Calculated properties

Within r2SCAN+rVV10//rev-vdW-DF2, a (011)-oriented NiSi surface in Pnma, no. 62 (outer planes as cut: Si2/Ni2/Ni2/Si2 at depths of 0.0/0.8/1.1/1.9 Å, axes: 5.2 × 3.4 × 5.6 Å) (remark: not checked against measurements) is found to have a workfunction of 4.82 eV. Experimentally, NiSi (Pnma) has a work function of 4.82 eV.

The (10-11) surface of VSi2 in P6222 (outer planes as cut: Si/VSi/V/VSi at depths of 0.0/0.5/1.1/1.7 Å) was studied in r2SCAN+rVV10//rev-vdW-DF2 (remark: not checked against measurements), where its workfunction equals 4.71 eV. As measured, VSi2 (P6222) has a work function of 3.2 eV (298 K).

Within RPBE//rev-vdW-DF2, the (001) surface of RhSi in Pnma (outer planes as cut: Si/Rh/Rh/Si at depths of 0.0/0.9/1.5/2.5 Å, axes: 5.6 × 3.1 × 6.4 Å) (remark: not checked against measurements) is found to have a workfunction of 4.61 eV.

Within r2SCAN+rVV10, the S/Ir(111) adsorption system (θ_S = 1/4 ML) (remark: the added element's arrangement is assumed) is found to have a workfunction of 5.20 eV.

Cu-alloyed Mo(110), with a top-layer Cu fraction of 0.25 was studied in r2SCAN+rVV10 (remark: the added element's arrangement is assumed), where its workfunction equals 4.51 eV.

The (110) surface of Cu in Fm-3m (unreconstructed) was studied in LDA on rescaled PBEsol geometries (remark: not checked against measurements), where its workfunction equals 4.75 eV. As measured, it has a work function of 4.45 eV (fcc, (110) face).

a (101)-oriented Mo5Si3 surface in I4/mcm, no. 140 (outer planes as cut: Mo/Si/Mo/MoSi at depths of 0.0/0.4/0.6/0.8 Å, axes: 9.7 × 9.7 × 4.9 Å) was studied in RPBE//rev-vdW-DF2 (remark: not checked against measurements), where its workfunction equals 4.29 eV.

a (021)-oriented ZrSi2 surface in Cmcm, no. 63 (outer planes as cut: Si/Zr/Zr/Si at depths of 0.0/0.7/0.9/1.6 Å, axes: 3.7 × 14.8 × 3.7 Å) was studied in r2SCAN+rVV10//rev-vdW-DF2 (remark: not checked against measurements), where its workfunction equals 3.93 eV. In experiments on ZrSi2 (Cmcm), the work function is 3.95 eV.

a (210)-oriented MoSi2 surface (C11b structure, unreconstructed, vicinal to (110)) was studied in RPBE on rescaled PBEsol geometries (remark: not checked against measurements), where its workfunction equals 4.45 eV.

Within RPBE on rescaled PBEsol geometries, the (110) surface of Ta in Im-3m (unreconstructed) (remark: not checked against measurements) is found to have a workfunction of 4.62 eV. Experimentally, it has a work function of 4.76 eV (bcc, (110) face, mean of published values).

Within RPBE//rev-vdW-DF2, a (001)-oriented CuAl surface in C2/m, no. 12 (outer planes as cut: AlCu/Al/Cu/Cu at depths of 0.0/0.1/1.3/1.4 Å, axes: 12.1 × 4.1 × 6.9 Å) (remark: not checked against measurements) is found to have a workfunction of 3.80 eV.

Within RPBE on rescaled PBEsol geometries, a (210)-oriented W surface in Im-3m, no. 229 (miscut from (110), without reconstruction) (remark: not checked against measurements) is found to have a workfunction of 4.15 eV. Measurements on it find a work function of 4.38 eV ((210) face).

a (110)-oriented PtAl2 surface in Fm-3m, no. 225 (fluorite structure, 16.7 Å thick slab, relaxed (1×1) surface cell, cleaved between atomic planes 2.09 Å apart, Pt/Al-terminated on both sides) was studied in r²SCAN, where its workfunction equals 4.60 eV.

Within optB88-vdW//rev-vdW-DF2, a (101)-oriented Rh2Si surface in Pnma, no. 62 (outer planes as cut: Si/Rh/Rh/Rh at depths of 0.0/0.2/0.5/0.7 Å, number 2 by rising energy of 2 such terminations, which differ deeper down, axes: 5.5 × 3.9 × 7.4 Å) (remark: not checked against measurements) is found to have a workfunction of 5.09 eV.

Within RPBE//rev-vdW-DF2, a (213)-oriented Al3Ta surface in I4/mmm, no. 139 (outer planes as cut: Al/Al/Al/Ta at depths of 0.0/0.4/0.7/1.1 Å, axes: 3.8 × 3.8 × 8.6 Å) (remark: not checked against measurements) is found to have a workfunction of 4.22 eV. When Al3Ta (phase not stated) is measured, the work function is 3 eV (1500 K, approximate).

a (553)-oriented CoSi2 surface (fluorite structure, unreconstructed, vicinal to (111), terraces terminated by a complete Si-Co-Si trilayer, third most stable edge termination in PBEsol at mid-range chemical potentials, lowest-coordinated atom 4-fold Co, Si deficit of 1 per period relative to bulk plus terraces) was studied in LDA on rescaled PBEsol geometries (remark: not checked against measurements), where its workfunction equals 4.99 eV.

The (201) surface of IrSi in Pnma (outer planes as cut: Ir/IrSi/IrSi/Ir at depths of 0.0/0.2/1.2/1.5 Å, axes: 5.6 × 3.3 × 6.3 Å) was studied in optB88-vdW//rev-vdW-DF2 (remark: not checked against measurements), where its workfunction equals 4.90 eV. As measured, IrSi (Pnma) has a work function of 5.08 eV (photoemission in UHV).

a (0001)-oriented Co surface in P63/mmc, no. 194 (reconstruction not included) was studied in GGA-PBEsol (remark: not checked against measurements), where its workfunction equals 5.11 eV. In the lab, Co (hcp, P63/mmc) shows a work function of 5.1 eV ((0001) face, 300 K, photoemission).

Within rev-vdW-DF2, a (210)-oriented CoSi surface in P213, no. 198 (outer planes as cut: CoSi/CoSi/CoSi/Si at depths of 0.0/1.4/1.6/1.7 Å) (remark: not checked against measurements) is found to have a workfunction of 4.62 eV. Experimentally, CoSi (P213) has a work function of 4.87 eV (polycrystal).

Within RPBE//rev-vdW-DF2, a (10-11)-oriented WAl5 surface in P6322, no. 182 (outer planes as cut: Al/W/Al/Al at depths of 0.0/0.3/0.6/1.0 Å) (remark: not checked against measurements) is found to have a workfunction of 3.95 eV.

a (10-11)-oriented Ru surface in P63/mmc, no. 194 (surface relaxed with 1×1 periodicity, 16.4 Å slab terminated at a 1.71 Å interplanar gap) was studied in r²SCAN, where its workfunction equals 4.95 eV. Measurements on Ru (hcp, P63/mmc) find a work function of 4.8 eV (polycrystal).

Within r2SCAN+rVV10 on rescaled PBEsol geometries, the (111) facet (N termination) of TiN in Fm-3m, no. 225 (reconstruction not included) (remark: not checked against measurements) is found to have a workfunction of 7.19 eV.

Within r2SCAN+rVV10//rev-vdW-DF2, the (111) surface of CuAl2 in I4/mcm (outer planes as cut: Cu2/Al/Al2/Al at depths of 0.0/0.2/0.8/1.4 Å, axes: 6.0 × 6.0 × 4.9 Å) (remark: not checked against measurements) is found to have a workfunction of 4.43 eV.

Within r²SCAN, cleavage along a (111) plane doped with Ga at Al sites in Al in Fm-3m, no. 225 (Γ_Ga = 3.63 nm⁻² (1 per 4 primitive 2D cells), cell charge q = 0, cut between atomic planes spaced by 2.30 Å, post-cleavage state with Ga on the geometry-optimized surface) is found to have a workfunction (of the face with Ga) of 4.10 eV.